Calculated properties

At the AFQMC on the volume (with the RPA's size correction and r2SCAN's curve) level, SrB4O7 (Pmn21) shows an equilibrium volume V0 from auxiliary-field QMC of 8.32 Å³/atom and a B_AFQMC of 161 GPa. Measurements on it find a volume of 8.37 Å³/atom (diffraction). According to AFQMC on the volume (with the RPA's size correction and r2SCAN+rVV10's curve), Tl3AlF6 (R-3) has an equilibrium volume V0 from auxiliary-field QMC of 17.42 Å³/atom and a B_AFQMC of 37 GPa.